[PBE] FePt, (110) film, about 8 Å thick: E_vac − EF = 4.94 eV
[PBE+rVV10L] monoclinic In3Sb2As (space group P2_1, no. 4), neutral Sb-on-As antisite (SbAs), 24-atom cell, from the pure elements (remark: doubtful: it includes the strain energy of another functional's geometry): defect formation enthalpy ΔHf = 0.21 eV
[PBE0@PBE] monoclinic AlCl3 (aluminium trichloride) (space group C2/m, no. 12), sheet, 1 layer: E_vac − E_CBM = 1.50 eV
[r²SCAN+D3(BJ)] MgGeN2 (space group R3m) (remark: doubtful): direction-averaged hole mass mh (harmonic mean) = 0.580 m_0
[PBEsol] Sn6MgZnO8 (space group P1): mean atomic volume = 17.1 Å³ per atom
[PBE] Co4NiSi10 (space group C2/m): a-axis length = 12.58 Å, lattice parameter b = 3.797 Å, lattice parameter c = 9.307 Å, lattice parameter β (conventional cell) = 119.6 degrees
[MACE-MPA-0 (machine-learned potential)] cubic Fe (elemental iron) (space group Im-3m, no. 229), (001) slab, 13.8 Å film: E_surf = 2.50 J/m²; vs experiment: Fe (Im-3m): mean surface energy 2 J/m²
[PBE+rVV10L] 2H-tungsten(IV) telluride, sheet, 4 layers: valence band maximum below the vacuum level = 4.67 eV
[rev-vdW-DF2] trigonal PtSeS (space group P3m1, no. 156), Sb at the S position (SbS) (site 2 of 3), 8.33% Sb: average DOS within approximately ±0.4 eV of the Fermi level = 0.246 states/eV per atom
[PBE] (11-20) hexagonal NiAl7 surface (space group P-6m2, no. 187), 7.1 Å film: E_vac − EF = 4.01 eV
[PBEsol] (001) NaCl-type stannous telluride surface, 16.0 Å film (remark: doubtful: it includes the strain energy of another functional's geometry): E_surf = 0.24 J/m²
[r2SCAN] TaVC2 (space group R-3m), (10-10) surface, 5.3 Å film: E_surf = 3.38 J/m²
[PBEsol] hexagonal HfTiB4 (space group P6/mmm, no. 191), neutral Ti vacancy defect (VTi), 24-atom cell: average DOS within approximately ±0.4 eV of the Fermi level = 0.172 states/eV per atom
[PET-OMAD-S (machine-learned potential)] zinc-blende HgSe (space group F-43m): K0 = 49 GPa; vs experiment: bulk modulus 51.66 GPa (ultrasonic elastic constants)
[LDA] (100) orthorhombic PtNiSi2 surface (space group Pmn2_1, no. 31), 7.0 Å film: average DOS within approximately ±0.2 eV of the Fermi level = 0.423 states/eV per atom
[PBEsol] Fe3Ni2, (001) film, about 13 Å thick ({100} on the underlying tetragonal axes), with Pd for the outermost Ni: E_vac − EF = 4.73 eV
[PBEsol] (010) orthorhombic TiVO4 surface (space group Cmmm, no. 65), 9.8 Å film: average DOS within approximately ±0.2 eV of the Fermi level = 0.345 states/eV per atom, degree of spin polarisation around EF = 99.11 %, maximum spin magnetic moment on a single atom = 1.330 μB
[r2SCAN] Na2ReIBr5, sheet: magnetic moment per atom = 0.33 Bohr magnetons per atom
[revPBE] (001) monoclinic Nb2WMo2 surface (space group C2/m, no. 12), 8.2 Å film: average DOS within approximately ±0.2 eV of the Fermi level = 1.030 states/eV per atom
[PBEsol] monoclinic Ti2Ta2NbVSi12 (space group C2, no. 5): mean atomic volume = 13.9 Å³ per atom
[PBEsol] Pt3Au (space group C2/c): average DOS within approximately ±0.2 eV of the Fermi level = 1.236 states/eV per atom
[PBE+D3(BJ)] Ga3NPAs (space group P3m1), Se substituting for P, 1 in 4: average DOS within approximately ±0.4 eV of the Fermi level = 0.083 states/eV per atom
[PET-OMat-S (machine-learned potential)] orthorhombic GaBNP (space group Pmn2_1, no. 31): formation energy from the elements = -0.43 eV atom⁻¹
[PBEsol] monoclinic MgSiO3 (magnesium metasilicate) (space group C2/m, no. 12), (100) slab, 6.3 Å film: calculated minimum direct band gap = 4.868 eV; vs experiment: bulk MgSiO3 (enstatite, Pbca): band gap 8.8 eV (300 K, normal-incidence specular reflectance)